{"compound": "beta-iron tetraphosphide", "system": "biaxially strained by -4.5% in the (001) plane", "experimental value": "unstrained FeP4 (C2/c): volume 14.55 Å³/atom (diffraction)", "method": "PET-OMat-S (machine-learned potential)", "V/N [Å³ per atom]": 13.5}
{"compound": "delafossite LuAgO₂", "method": "PBEsol", "frequency of the lowest Γ-point optical mode (negative values denote imaginary frequencies) [cm-1]": 78.08, "average high-frequency dielectric constant": 5.377, "directionally averaged long-wavelength refractive index": 2.319, "Δn (ne − no)": -0.092}
{"compound": "NiRhAl₃", "space_group": "P3m1", "method": "SevenNet-l3i5 (machine-learned potential)", "E_f [eV per atom]": -0.78}
{"compound": "NiBr₃", "space_group": "R3̄", "method": "rev-vdW-DF2", "V/N [Å³ per atom]": 24.5}
{"compound": "CdZn₆Se₃Te₄", "space_group": "R3m", "system": "biaxially strained by +3% in the (0001) plane", "method": "PBEsol", "remark": "doubtful: the gap is so narrow that the bands may be inverted", "hole conductivity effective mass (directional harmonic mean) [m_e]": 0.199}
{"compound": "PbTiTe₃", "space_group": "R3m", "method": "r2SCAN", "remark": "doubtful: it includes the strain energy of another functional's geometry", "E_f [eV per atom]": -0.58}
{"compound": "ordered Sn₀.₇₅Ge₀.₂₅", "space_group": "C2/c", "method": "PBEsol", "d_min(Ge–first shell) [Å]": 2.677, "maximum first-shell bond length around germanium [Å]": 3.126}
{"compound": "antifluorite dipotassium selenide", "method": "revPBE", "calculated VBM–CBM gap [eV]": 2.31}